First-principles data

When cinnabar CdTe (space group P3121) (+3.6% shear strain between [11-20] and [0001]) is calculated with PBEsol, the mean nearest-neighbour (NN) spacing is 2.814 angstrom, the shortest bond length from Cd to its first coordination sphere is 2.811 angstrom and the longest Cd bond length in the first coordination shell is 2.846 angstrom.

When TiAsSe4 (space group P2/m) is calculated with WC, the N(E) within ~0.2 eV of EF is 0.455 states/eV per atom.

We ran PBEsol on Cu3Co2W3 (space group P-62m) and found that its N(E) within ~0.2 eV of EF is 0.959 states/eV per atom.

We ran r2SCAN on HfZrSi2C4 (space group P3m1) (+4.5% biaxial strain in the (0001) plane) and found that its unit-cell parameter a is 3.477 angstrom, its unit cell dimension c is 10.73 angstrom, its crystal density is 5.530 g cm⁻³, its mean nearest-neighbour (NN) spacing is 1.996 angstrom, its shortest bond length from Zr to its first coordination sphere is 2.139 angstrom and its longest Zr bond length in the first coordination shell is 2.217 angstrom.

We ran revTPSS on Ni5Co3Ge4 (space group P3m1) (remark: doubtful: a missing or small moment may come from starting with too little spin, or none) and found that its N(E) within ~0.4 eV of EF is 0.754 states/eV per atom.

We ran r²SCANh on Zr2SnSSe5 (space group Cm) (+1.6% biaxial strain in the (001) plane, other dimensions held) and found that its calculated energy band gap is 0.61 eV.

When SnH7N3O3 (space group P2_1/c) is calculated with HSE06+D3, the average volume per atom is 11.1 Å^3/atom.

When Se (space group C2/c) (-0.5% biaxial strain in the (001) plane) is calculated with LC-ωPBE, the calculated minimum vertical band gap is 6.782 eV. Experiment gives unstrained Se (P3221) a smallest direct gap of 1.95 eV (at an unstated temperature).

When BPH5Br (space group Cmc2_1) is calculated with HSE12, the calculated minimum vertical band gap is 6.580 eV and the median optical transition energy E_med is 10.50 eV.

When Cu2Ni3Sn2 (space group C2/m) (at 3 GPa) is calculated with TM, the N(E) within ~0.2 eV of EF is 0.583 states/eV per atom.

We ran r2SCAN on PbCdSeTe (space group P4/nmm) and found that its average volume per atom is 29.6 Å^3/atom.

When NaLiBeGeSe4 (space group I-4) (-0.5% uniaxial strain along [001]) is calculated with HSE06, the calculated energy band gap is 3.09 eV.

We ran SCAN on NiRb3O2 (space group P4_2/mnm) (spins ferromagnetic) and found that its highest spin moment of any atom is 0.865 μ_B.

We ran rev-vdW-DF2 on CO (space group Pnma) (at 2 GPa) and found that its conduction-band effective mass is 1.13 mₑ.

We ran PBEsol on NiRuDy (space group Imma) (-2.4% biaxial strain in the (100) plane) and found that its average in-plane normal stress (+ tensile, − compressive) is -3.961 GPa.

We ran PET-OMat-S (machine-learned potential) on antifluorite Mg2Ge (remark: without LO-TO splitting) and found that its top zone-centre optical mode is 249 cm^-1.

We ran MACE-MPA-0 (machine-learned potential) on PbGeSi4N8 (space group I-4) and found that its average volume per atom is 11.3 Å^3/atom.

We ran rVV10 on PbIn2Cl2Br2 (space group C2/m) (-1.2% biaxial strain in the (001) plane) and found that its conduction-band effective mass is 0.52 mₑ.

When ZrVS3Se (space group Pm) (+1.5% uniaxial strain along [010], other dimensions held) is calculated with HSE06, the magnetic moment per atom is 0.17 μ_B/atom.

We ran r2SCAN on Zr3TaAu8 (space group Immm) (on the lattice of TaNb3Au8) and found that its calculated energy band gap is 0.00 eV.

When PdMoTe4 (space group P2_1/c) is calculated with r2SCAN, the average volume per atom is 24.5 Å^3/atom.

When Au4Ag2In3 (space group C2/m) is calculated with vdW-DF-cx (remark: doubtful: it relaxed to a cell whose proportions differ from the given one's by over 8%), the ΔHf is -0.10 eV atom⁻¹.

When SnPtU (space group P-62m) (+1% uniaxial strain along [1-100]) is calculated with HISS, the magnetic moment per atom is 1.04 μ_B/atom.

When NaICl2 (space group P63/mmc) is calculated with HSE12, the calculated energy band gap is 3.01 eV.